Calculated properties

We ran r²SCAN+D3(BJ) on SrCaSi in Pnma and found that its computed direct gap Eg,dir is 0.711 eV.
We ran DFT-r2SCAN on cubic Laves phase HfV2 and found that its formation energy from the elements is 0.06 eV/atom.
We ran PET-OMAD-S (machine-learned potential) on the calcium gallium silicide Ca2GaSi in Amm2, No. 38 and found that its formation energy from the elements is -0.55 eV/atom.
We ran DFT-PBEsol on the hafnium zirconium nitride HfZrN in Pm, No. 6 and found that its formation energy from the elements is -1.41 eV/atom.
We ran PET-OMat-S (machine-learned potential) on Ti6VC2N5 in R3m and found that its lowest optical phonon frequency at Γ (imaginary shown as negative) is 100.9 cm^-1.
When the rubidium selenide Rb2Se in Fm-3m, No. 225 (on the lattice of Rb2S) is calculated with LAK, the lowest optical phonon frequency at Γ (imaginary shown as negative) is 90.96 cm^-1.
When NaSbO3 in P4/mbm, No. 127 is calculated with MACE-MPA-0 (machine-learned potential), the average volume per atom is 11.9 A^3/atom. As measured, NaSbO3 (R-3) has a volume of 12.92 Å³/atom (diffraction).
When 3C-SiC in F-43m, No. 216 (at 10 GPa) is calculated with GFN1-xTB (tight binding), the average volume per atom is 10.8 A^3/atom. Experiment gives SiC (F-43m) at ambient pressure a volume of 10.35 Å³/atom (diffraction).
When ordered In0.5Al1.5O3 in Cm, No. 8 (on the lattice of InGa3O6) is calculated with LAK, the CBM effective mass is 0.35 m_0.
We ran SevenNet-l3i5 (machine-learned potential) on the vanadium tantalum tungsten carbide VTaWC3 in P3m1, No. 156 and found that its Hill-averaged shear modulus GH is 114.1 GPa, its Hill-averaged Young's modulus is 303.9 GPa, its elastic constant C11 is 450.1 GPa, its elastic constant C12 is 219.9 GPa, its elastic constant C13 is 242.4 GPa and its elastic constant C33 is 395.4 GPa.
When a two-dimensional (2D) nanosheet of indium selenide InSe is calculated with PBE0@PBE, the E_vac − E_CBM is 4.05 eV.
When the scandium titanium hydride ScTiH4 in R-3m, No. 166 is calculated with DFT (LDA) (remark: doubtful: it includes the strain energy of another functional's geometry), the formation energy from the elements is -0.77 eV/atom.